Calculated properties

CsSnH (Ama2), +1.5% shear strain between [010] and [100]; GW (G0W0@r²SCAN); calculated smallest valence-to-conduction band gap at the same k-point: 1.566 eV
InSbSSe2 (P3m1), sheared by +4.5% between the [11-20] and [1-100] axes; LDA; calculated smallest valence-to-conduction band gap at the same k-point: 0.509 eV
Y3InN (Pm-3m); PET-OMat-S (machine-learned potential); bulk modulus B0: 86 GPa
ordered Ga0.5Al0.5N (P4/nmm), under 4 GPa; r2SCAN; frequency of the lowest Γ-point optical mode (negative values denote imaginary frequencies): 164.0 1/cm; lattice thermal conductivity (κxx + κyy + κzz)/3 at 300 K: 24.09 W/(m K); κL (⊥ c, 300 K): 26.41 W/(m K); c-axis phonon thermal conductivity κph at T = 300 K: 19.45 W/(m K); mean phonon thermal conductivity κph at 300 K, excluding phonon-isotope scattering: 24.26 W/(m K)
RbLiS (P-6m2), using the RbLiSe cell parameters; HSE06; calculated band gap Eg: 3.21 eV
CaSiTeO6 (P-6c2), uniaxially strained by +3% along [0001]; r2SCAN; lattice parameter along the a axis: 4.894 Å; lattice parameter c: 10.58 Å; mass density: 4.414 g/cm^3; mean nearest-neighbour distance: 1.884 Å; minimum first-shell distance around Te: 1.922 Å; longest Te bond length in the first coordination shell: 1.922 Å
Cs2MgCl4 (I4/mmm); MN12-SX; calculated smallest valence-to-conduction band gap at the same k-point: 5.663 eV
NiSi (P4/nmm); PET-OMat-S (machine-learned potential) (remark: without LO-TO splitting); highest optical phonon frequency at Γ: 411 1/cm; vs experiment: NiSi (Pnma): highest zone-centre phonon = 398 cm⁻¹ (film, Raman scattering at room temperature)
Ba2Te2SeS (P1); HSE06; calculated band gap Eg: 1.35 eV
Si3Se4 (Pbam), uniaxially strained by -1.6% along [010]; PBEsol; frequency of the lowest Γ-point optical mode (negative values denote imaginary frequencies): 47.85 1/cm
1T-TiSe2; rMS-RPBEl; average DOS within approximately ±0.2 eV of the Fermi level: 0.243 states/eV per atom; mean Fermi velocity ⟨vF⟩: 3.392 10⁵ m/s
In5P2As3 (Cm), at 3 GPa; r²SCAN0; atomic volume: 25.8 Å³/atom
ordered Ge0.5Sn2.5C (P3m1); MACE-MPA-0 (machine-learned potential); atomic volume: 23.1 Å³/atom
Mg2HgZn2Te5 (R3m), +4.5% shear strain between [0001] and [11-20]; DD-r²SCANH; calculated smallest valence-to-conduction band gap at the same k-point: 1.729 eV
LaCuGe2 (R-3m); PET-OMat-S (machine-learned potential); frequency of the lowest Γ-point optical mode (negative values denote imaginary frequencies): 98.28 1/cm
TaRh2 (Cmcm), (010) in-plane biaxial strain of -3.6%; SevenNet-l3i5 (machine-learned potential) (remark: without LO-TO splitting); highest optical phonon frequency at Γ: 226 1/cm
Sn2NiF6 (P-3); BEEF-vdW (remark: without LO-TO splitting); highest optical phonon frequency at Γ: 378 1/cm
Ti6SnSb2 (P-62m); PBEsol; single-crystal elastic constant C44: 52.54 GPa; isotropic Poisson ratio (VRH): 0.355; polycrystalline longitudinal elastic wave velocity vl: 5.186 km s⁻¹; shear sound speed (polycrystalline): 2.456 km s⁻¹; Debye temperature derived from elastic moduli: 311.1 K
CsRbKSb (F-43m); r2SCAN; formation enthalpy: -0.55 eV atom⁻¹
KAg2PTe4 (I-42m); HSE06; calculated smallest valence-to-conduction band gap at the same k-point: 0.943 eV; harmonic mean of the directional hole effective masses: 0.516 mₑ
Na2SnZrTe4 (P2/m); LDA; formation enthalpy: -0.79 eV atom⁻¹
RbGeP (R3m); LDA; atomic volume: 25.8 Å³/atom
ZnGeAs2 (R3m); v2-sregTM; average DOS within approximately ±0.2 eV of the Fermi level: 0.141 states/eV per atom
Cd2ZnSeTe2 (Imm2); PET-OMAD-S (machine-learned potential); atomic volume: 30.0 Å³/atom
BaIrNiCu (R3m), (0001)-plane biaxial strain: +1.6%, cell clamped out of plane; r²SCAN+rVV10; calculated band gap Eg: 0.00 eV
Ca2MgPAs (Cmc2_1), (010) in-plane biaxial strain of +2.4%; r2SCAN (remark: without LO-TO splitting); highest optical phonon frequency at Γ: 334 1/cm
VS (P-6m2), using the TiS cell parameters; optB88-vdW; calculated band gap Eg: 0.00 eV
Mn2CoNi (I-4m2); r2SCAN (remark: doubtful: it relaxed to a cell whose proportions differ from the given one's by over 8%); magnetic moment: 2.40 μB per atom
Sc2HfAlC (P4/mmm); SCAN+rVV10; atomic volume: 17.7 Å³/atom
ringwoodite (Mg2SiO4); PBEsol; static k value: 8.0; vs experiment: Mg2SiO4 (forsterite, Pnma): static permittivity = 6.5 (ceramic, at 1 MHz)
SrMgAgSn2 (I-4m2); PBEsol+D3(BJ); average DOS within approximately ±0.2 eV of the Fermi level: 0.210 states/eV per atom
Na2CuAs (Cmcm), +2% uniaxial strain along [001], other dimensions held; r2SCAN; ΔE vs. the undeformed cell: 1.651 meV per atom; applied uniaxial stress (σ > 0 for tension): 1.237 GPa